First-principles data

Hf1 Se2 Te2 Zr1, nanosheet | PBEsol | work function 4.88 eV
BN (P-6m2), -0.5% uniaxial strain along [11-20] | GW (G0W0 from PBE) | calculated Eg (direct) 5.930 eV [expt.: BN (hexagonal (h-BN), P63/mmc): smallest direct gap 6.45 eV (film, doped, 300 K, photocurrent excitation spectroscopy)]